| Crystal | Symmetry | Case | Method | Energy of formation [eV per atom] | expt. |
|---|---|---|---|---|---|
| AuPtCa2 | P4/mmm, tetragonal | - | r2SCAN meta-GGA | -0.89 | - |
| GaCo2Mn5C | I4mm, tetragonal | - | r2SCAN meta-GGA | -0.16 | - |
| BeTl3F5 | Fm-3m, cubic | - | r2SCAN+rVV10 | -2.44 | - |
| Al5Sc4Ce | R-3m, rhombohedral | - | r2SCAN meta-GGA | -0.42 | - |
| AgSbCl6 | R-3, rhombohedral | - | DFT (PBE) | -0.64 | - |
| RhBe3N3 | P6_3/mmc, hexagonal | - | r2SCAN meta-GGA | -0.58 | - |
| CoPt | I41/amd | - | DFT (PBE) | -0.06 | CoPt (P4/mmm): formation enthalpy = -25 kJ/mol (thermochemical compilation) |
| PbHgBa | P6_3/mmc, hexagonal | - | r2SCAN+rVV10 | -0.64 | - |
| BaNi2TeO8 | C2/m | no spin | r2SCAN+U | -1.23 | - |
| cubic perovskite lanthanum aluminate | - | - | DFT (PBE) | -3.26 | LaAlO3 (perovskite, R-3c): formation enthalpy = -1801.6 kJ/mol, or -3.7345 eV/atom (298 K) |
| Al2Ba | P4/nmm, tetragonal | - | r2SCAN meta-GGA | -0.29 | - |
| MoScPr2O6 | P2_1/c, monoclinic | - | r2SCAN meta-GGA | -3.24 | - |
| MnAgCl3 | P6_322, hexagonal | - | r2SCAN+rVV10 | -1.23 | - |
| Zr2ThO6 | Pmmn, orthorhombic | - | r2SCAN meta-GGA | -3.79 | - |
| Sc3Si | Pm-3m | - | DFT (PBE) | -0.36 | - |
| Rh7Sc4Ge6 | Im-3m, cubic | - | r2SCAN meta-GGA | -0.98 | - |